Simulation summary

Hg5Se4Te in I-4m2, (100) surface, 6.6 Å film by LDA => calculated VBM–CBM gap 0.56 eV
hexagonal WO$_3$ in P6/mmm, hexagonal, (11$\bar{2}$0) face, film 8.6 angstroms in thickness by HSEsol => calculated VBM–CBM gap 1.67 eV; vs experimental value: WO3 (P6/mmm): band gap 2.81 eV (nanostructure, UV-vis diffuse reflectance)
AlGaS$_3$ in Cm, monoclinic by PBEsol => calculated VBM–CBM gap 1.25 eV
GaAlN$_2$ in P3m1, trigonal by PBE => calculated VBM–CBM gap 2.98 eV
HfZr2TiO8 in I-4 by PBE0 => calculated VBM–CBM gap 5.76 eV
Ge$_6$SnSi in Pm, monoclinic by PBE => calculated VBM–CBM gap 0.00 eV
NiPdCoFe$_3$ in Amm2, orthorhombic, (010) face, film 5.6 angstroms in thickness by PBEsol => calculated VBM–CBM gap 0.00 eV
CuNiO$_4$ in Imma, orthorhombic, (110) face, film 6.0 angstroms in thickness by r2SCAN => calculated VBM–CBM gap 0.00 eV
InS in P6$_3$/mmc, hexagonal, 2D form, 1 monolayer by HSE06@PBE => calculated VBM–CBM gap 2.65 eV; vs experimental value: bulk InS (Pnnm): band gap 1.9 eV (single crystal, 300 K, optical measurements)
MoSTe in P6$_3$mc, hexagonal by PBE => calculated VBM–CBM gap 0.36 eV
WCa$_2$SeO$_8$ in I$\bar{4}$, tetragonal by GW (G0W0 from PBE) => calculated VBM–CBM gap 6.17 eV
Re$_4$S$_3$Se$_2$Te$_3$ in Cm, monoclinic by PBE => calculated VBM–CBM gap 0.00 eV
cubic Ag2O in Pn-3m, (111) surface, 5.4 Å film by HSE06 => calculated VBM–CBM gap 1.66 eV; vs experimental value: Ag2O (Pn-3m): optical gap 1.34 eV (roughly, from a Tauc plot that assumes an indirect gap, at an unstated temperature, by diffuse reflectance, on a powder)
vacancy-ordered double perovskite TiRb$_2$Cl$_6$ in Fm$\bar{3}$m, cubic by PBE => calculated VBM–CBM gap 2.18 eV
Zn$_4$TeSe$_3$ in P$\bar{4}$3m, cubic by PBEsol => calculated VBM–CBM gap 1.00 eV
Sc2GaN3 in I4/mmm, (001) surface, 19.7 Å film by BLYP => calculated VBM–CBM gap 0.31 eV
InScLa$_2$O$_6$ in P2$_1$/c, monoclinic, (010) face, film 5.7 angstroms in thickness by PBE => calculated VBM–CBM gap 2.65 eV
In4TeSeS2 in Cm, sheet, 2 layers by HSE06@PBE => calculated VBM–CBM gap 1.79 eV
tetragonal SrHfO3 in I4/mcm, (100) surface, 11.4 Å film by WC => calculated VBM–CBM gap 3.97 eV; vs experimental value: bulk SrHfO3 (cubic perovskite, Pm-3m): band gap 6.1 eV
GaAlSeS, 2D form by HSE06 => calculated VBM–CBM gap 2.95 eV
ZnMgO$_2$ in R$\bar{3}$m, rhombohedral, (11$\bar{2}$0) face, film 7.5 angstroms in thickness by PBE+D3 => calculated VBM–CBM gap 0.74 eV; vs experimental value: ZnMgO2 (alloy, P63mc): band gap 4.5 eV (film)
Bi$_2$Sb$_2$Te$_5$Se, 2D form by PW91 => calculated VBM–CBM gap 0.83 eV
InLu$_3$Ga$_4$O$_{12}$ in R3, rhombohedral by r2SCAN => calculated VBM–CBM gap 3.20 eV
ZrS in P4/nmm, tetragonal, (001) face, film 10.7 angstroms in thickness by PBEsol => calculated VBM–CBM gap 0.00 eV; vs experimental value: bulk ZrS (NaCl type, Fm-3m): band gap 0 eV (a metal, no gap)